SrCu6F8 (space group R-3), +2.25% biaxial strain in the (0001) plane | PBEsol | computed band gap 0.30 eV
AuPbTeF (space group P4/nmm), constrained to the AgPbTeF lattice | HSE06 | computed band gap 0.89 eV
ZnIn2GeO6 (space group R3), -2.4% uniaxial strain along [0001] | evGW0@r2SCAN | computed band gap 3.55 eV
TaRh$_{2}$ (space group Cmmm), ε$_{biax}$ = +1.5% in the (100) plane | BEEF-vdW | computed band gap 0.00 eV
rock-salt ScP (space group Fm-3m) | HSE12s | computed band gap 0.00 eV [experimental value: band gap 1.1 eV]
CrPt$_{7}$ (space group I4/mmm), +3% [001] uniaxial strain, lateral dimensions fixed | N12 | computed band gap 0.00 eV
Sr7Bi3O2 (space group I4/mmm) | HSE03 | computed band gap 0.00 eV
beta-InSe (space group P63/mmc), started as P63/mmc | GW (G₀W₀@HSE06) | computed band gap 1.55 eV [experimental value: band gap 1.34 eV (as the energy of the lowest free exciton, at 17 K, by optical absorption, on a single crystal)]
CoNi$_{2}$In (space group I$\bar{4}$m2) | PBEsol | computed band gap 0.00 eV
Sr2CuO2Cl2 (space group I4/mmm), on the lattice of Ca2CuO2Cl2 | r2SCAN | computed band gap 0.00 eV [experimental value: unstrained Sr2CuO2Cl2 (I4/mmm): optical gap 2.0 eV (roughly, at the peak of the charge-transfer exciton, at an unstated temperature, from the optical absorption spectrum)]
C$_{14}$H$_{14}$PtO$_{16}$ (space group P$\bar{1}$) | HSE06 | computed band gap 2.98 eV
BaSrCaRuO$_{6}$ (space group F$\bar{4}$3m) | PBEsol (remark: not the ground state) | computed band gap 0.00 eV
ZrS (space group P4/nmm), under uniaxial strain of -1% in the [100] direction | HSE12s | computed band gap 0.00 eV [experimental value: unstrained ZrS (NaCl type, Fm-3m): band gap 0 eV (a metal, no gap)]
Cd6HgSe7 (space group R3m) | HSE06 | computed band gap 1.03 eV
A15 Nb$_{3}$Pt (space group Pm$\bar{3}$n), ε$_{biax}$ = -1% in the (110) plane | HSE12s | computed band gap 0.00 eV [experimental value: unstrained Nb3Pt (A15, Pm-3n): band gap 0 eV (a metal, no gap)]
C$_{13}$H$_{6}$S$_{12}$ (space group P$\bar{1}$) | rVV10 | computed band gap 0.72 eV
C$_{4}$H$_{5}$N$_{3}$O$_{2}$ (space group P1), at 2 GPa | HSE12 | computed band gap 3.45 eV
C$_{24}$H$_{18}$N$_{6}$ (space group P$\bar{1}$), +2.4% (010) biaxial strain, out-of-plane dimension fixed | HSE06+D3 | computed band gap 0.58 eV
Hf$_{3}$Cr$_{2}$In$_{3}$ (space group Immm), spin-unpolarized | HSE06 | computed band gap 0.00 eV
LiFeI$_{4}$ (space group P2/m), FM | HSE03 | computed band gap 0.69 eV
Ta4V6GeSi (space group P-3m1), +2% biaxial strain in the (0001) plane, other dimensions held | PBEsol | computed band gap 0.00 eV
PdFeOTe (space group Pmmn), uudd state | HSE06 | computed band gap 0.00 eV
Co$_{2}$Pt$_{3}$Ni$_{2}$ (space group I4mm) | SOGGA | computed band gap 0.00 eV
ZnAs2F12 (space group P-1), at 1.5 GPa | HSE06+D3(BJ) | computed band gap 6.92 eV
ordered Sn$_{0.4}$Ge$_{0.6}$S$_{0.4}$Se$_{0.6}$ (space group R3m) | HSE06 | computed band gap 0.23 eV
Fe$_{3}$Pt$_{4}$In (space group Pmmm), constrained to the Fe$_{3}$Pt$_{4}$Al lattice | HSE06 | computed band gap 0.00 eV
Hg$_{4}$Mg$_{2}$SeTe$_{5}$ (space group Cm) | revPBE0 | computed band gap 1.27 eV
InGaS$_{3}$ (space group Cmc2$_{1}$), under uniaxial strain of +1% in the [001] direction | rev-vdW-DF2 | computed band gap 1.46 eV [experimental value: unstrained InGaS3 (P61): band gap 2.73 eV (imaging spectroscopic ellipsometry)]
CoIn$_{8}$ (space group P$\bar{6}$2m), ε$_{biax}$ = -0.75% in the (0001) plane | PBEsol | computed band gap 0.00 eV
Y$_{2}$FeMoCSi$_{2}$ (space group Cm) | LDA | computed band gap 0.00 eV
NaCaTlSn (space group F-43m) | mBJ | computed band gap 0.24 eV
Ba2UCoS6 (space group Fm-3m) | PBEsol | computed band gap 0.00 eV